compound	symmetry	theory	remark	calculated energy gap [eV]	measured
Zr2MoIn	P4/mmm	r2SCAN	-	0.0	-
LiTaO2	P6_3/mmc	r2SCAN	-	2.1	-
In15MoTe8S16	Cm	HSEsol	-	1.5	-
B2 ScCu	-	r2SCAN	-	0.0	band gap 0 eV (CsCl type, a metal, no gap)
Ba4PdO6	R-3c	DD-RSH-CAM with spin-orbit coupling	-	4.2	-
La2Zr3O9	C2/m	r²SCAN+rVV10	-	3.9	-
AgInSiS4	I-4	HSE06	-	2.9	-
Cd2Sn2As3P	C2	r2SCAN	-	0.1	-
NiAsSe3	C2/m	HSE06	-	1.3	-
CdZnGe2Sb4	I-4	HSE06	-	0.3	-
Zn2SiSe4	I-4	evGW0	-	3.3	-
Ca2PI	R-3m	HSE06	-	2.4	-
BiS2	C2/m	DD-RSH-CAM with spin-orbit coupling	-	1.3	optical gap 1.1 eV (at an unstated temperature, by UV-Vis-NIR spectroscopy)
Cu2MgGeSe4	I-42m	an optimally tuned hybrid with spin-orbit coupling	-	1.3	-
Zr15SbO32	P1	PBE0	-	1.9	-
SmVO3	Pnma	r²SCAN+U+rVV10	4f levels left out	1.4	-
Fe11Ir5	P4/mmm	r2SCAN	-	0.0	-
Sc3SnO	Pm-3m	r²SCAN+rVV10	-	0.0	-
lead zirconium oxide	I4/m	HSE06	-	3.5	-
La7Ga16RuO36	P1	HSE06	-	2.6	-
BiScO4	P2/c	DD-RSH-CAM with spin-orbit coupling	-	3.5	-
Lu6YIn5O18	Cm	r²SCANh	-	3.3	-
HfVGa	I4/mmm	r²SCAN+rVV10	-	0.0	-
OsSi2	Cmce	an optimally tuned hybrid with spin-orbit coupling	-	1.1	band gap 1.4 eV (thermal activation of high-temperature resistivity)
Sr2CdP2	Cmc21	an optimally tuned hybrid with spin-orbit coupling	-	1.8	-
Y2Ge	P-62m	PBEsol	-	0.0	-
RuIn15Ga16Sb32	C2	r²SCAN+rVV10	-	0.1	-
HgHfF6	R-3	HSE06	-	5.7	-
BaSrZrSnO6	F-43m	HSE06	-	6.1	-
Mg8PdAl15O32	R-3m	r2SCAN	-	0.7	-
Rb2Hg3Te4	Pbcn	HSE06	-	1.9	-
KHf2N3	Cmcm	HSE06	-	1.7	-